First-principles data

Crystal & Space group & System & Theory & Remark & Highest optical phonon frequency at Γ [1/cm] & experiment \\
\hline
A15 Ta3Si & Pm-3n, no. 223 & - & PET-OMAD-S (machine-learned potential) & without LO-TO splitting & 273 & - \\
GaB2P3 & I-4m2, no. 119 & - & PBEsol & without LO-TO splitting & 727 & - \\
rock-salt NaF & Fm-3m & at 6 GPa & PET-OMAD-S (machine-learned potential) & without LO-TO splitting & 300 & NaF (Fm-3m) at ambient pressure: highest zone-centre phonon = 250.5 cm⁻¹ \\
Be2C & Fm-3m, no. 225 & +1.5% (001) biaxial strain & PBEsol & without LO-TO splitting & 715 & - \\
Ti & P6/mmm & - & PET-OMAD-S (machine-learned potential) & without LO-TO splitting & 204 & - \\
AlSc3N4 & I4/mmm, no. 139 & - & PBEsol & without LO-TO splitting & 596 & - \\
Al2PAs & I-42d, no. 122 & - & LDA & without LO-TO splitting & 430 & - \\
zinc-blende GaAs & F-43m & -2.4% uniaxial strain along [110] & PBEsol & without LO-TO splitting & 274 & unstrained GaAs (F-43m): highest zone-centre phonon = 269.1 cm⁻¹ (polycrystal, 295 K, micro-Raman) \\
InScN2 & R3m, no. 160 & - & MACE-MPA-0+D3(BJ) (machine-learned potential) & without LO-TO splitting & 563 & - \\
NaAs3 & R-3m, no. 166 & - & LDA & without LO-TO splitting & 340 & - \\
Hf4CN3 & Pm-3m, no. 221 & - & PBEsol & without LO-TO splitting & 587 & - \\
Al6WTi & P4/mmm, no. 123 & - & r²SCAN & without LO-TO splitting & 382 & - \\
cubic ReO3 & Pm-3m & - & PET-OMAD-S (machine-learned potential) & without LO-TO splitting & 710 & - \\
RhMo3 & P-6m2, no. 187 & - & PET-OMat-S (machine-learned potential) & without LO-TO splitting & 223 & - \\
hcp Mg & P63/mmc & - & r²SCAN & without LO-TO splitting & 265 & highest zone-centre phonon = 7.23 THz (hcp, 290 K, Γ3+ mode, from force-constant fit to measured phonon data) \\
Co6WTa & P-6m2, no. 187 & - & PBEsol & without LO-TO splitting & 313 & - \\
AlYScN3 & P3m1, no. 156 & - & PET-OMAD-S (machine-learned potential) & without LO-TO splitting & 675 & - \\
half-Heusler LiCdAs & F-43m & - & PBEsol & without LO-TO splitting & 271 & - \\
Cu2ZnO3 & P-3m1 & - & SevenNet-l3i5 (machine-learned potential) & without LO-TO splitting & 442 & - \\
Ti2TaNbC4 & P4/mmm & - & r²SCAN & without LO-TO splitting & 679 & - \\
tetra-auricupride (CuAu) & - & +1% (001) biaxial strain & PET-OMat-S (machine-learned potential) & without LO-TO splitting & 186 & - \\
In4P3As & P-43m & - & PET-OMAD-S (machine-learned potential) & without LO-TO splitting & 314 & - \\
MoSi2-type Ni2Ta & - & - & PBE & without LO-TO splitting & 249 & - \\
AlNi & P-6m2, no. 187 & - & PBE & without LO-TO splitting & 358 & - \\
ScYN2 & R3m & - & PBEsol & without LO-TO splitting & 594 & - \\
WVCN & R3m, no. 160 & - & PBEsol & without LO-TO splitting & 751 & - \\
AuSc & Pm-3m, no. 221 & - & optB88-vdW & without LO-TO splitting & 139 & - \\
B2NP & P3m1, no. 156 & - & GFN1-xTB (tight binding) & without LO-TO splitting & 938 & - \\
Pb3Ca & Pm-3m, no. 221 & - & PBE & without LO-TO splitting & 143 & - \\
AuLi2Ge & F-43m, no. 216 & - & PBEsol & without LO-TO splitting & 384 & - \\
HfSiC2 & P3m1, no. 156 & - & PBEsol & without LO-TO splitting & 783 & - \\
rhombohedral NaN3 & - & uniaxial [11-20] strain of +1% & PBEsol & without LO-TO splitting & 2248 & - \\